DFT results

[r2SCAN] YCu₃P (yttrium copper phosphide) (I4mm, No. 107) (remark: without LO-TO splitting): top zone-centre optical mode = 338 cm-1
[HSE06] BaSrCa₂P₂O (I4mm, No. 107), uniaxial strain ε = +1% along [001] (remark: without LO-TO splitting): top zone-centre optical mode = 383 cm-1
[r2SCAN] RbLi₂SbBr₆ (R-3, No. 148), ε_biax = -1.6% in the (0001) plane (remark: without LO-TO splitting): top zone-centre optical mode = 270 cm-1
[PET-OMAD-S (machine-learned potential)] Cd₂SnS₂Te (P3m1, No. 156), cell parameters taken from Cd₂ZnS₂Te (remark: without LO-TO splitting): top zone-centre optical mode = 325 cm-1
[rVV10] PTe (I4/mmm, No. 139) (remark: without LO-TO splitting): top zone-centre optical mode = 367 cm-1
[r2SCAN] SnS₂ (tin sulfide) (Pbca, No. 61) (remark: without LO-TO splitting): top zone-centre optical mode = 355 cm-1 [experiment: SnS2 (P-3m1): highest zone-centre phonon 339 cm⁻¹ (single crystal, room-temperature far-infrared reflectivity)]
[HSE06] RbCu₂VS₄ (rubidium copper vanadium sulfide) (Ama2, No. 40), +4.5% shear deformation between [100] and [010] (remark: without LO-TO splitting): top zone-centre optical mode = 495 cm-1
[PBEsol] CdAgZn intermetallic (P-6m2, No. 187) (remark: without LO-TO splitting): top zone-centre optical mode = 172 cm-1
[r²SCAN+rVV10] CdSn₂I₆ (cadmium tin iodide) (C2/m, No. 12), uniaxial strain ε = +0.5% along [100] (remark: without LO-TO splitting): top zone-centre optical mode = 140 cm-1
[PBEsol] AlBiO₃ (aluminum bismuth oxide) (C2/m, No. 12), ε_biax = -1% in the (001) plane (remark: without LO-TO splitting): top zone-centre optical mode = 641 cm-1
[PET-OMat-S (machine-learned potential)] NbRuRhGa (F-43m) (remark: without LO-TO splitting): top zone-centre optical mode = 177 cm-1
[PBEsol] RbCdIrBr₄Cl₂ (C2, No. 5), ε_biax = +2.4% in the (100) plane (remark: without LO-TO splitting): top zone-centre optical mode = 318 cm-1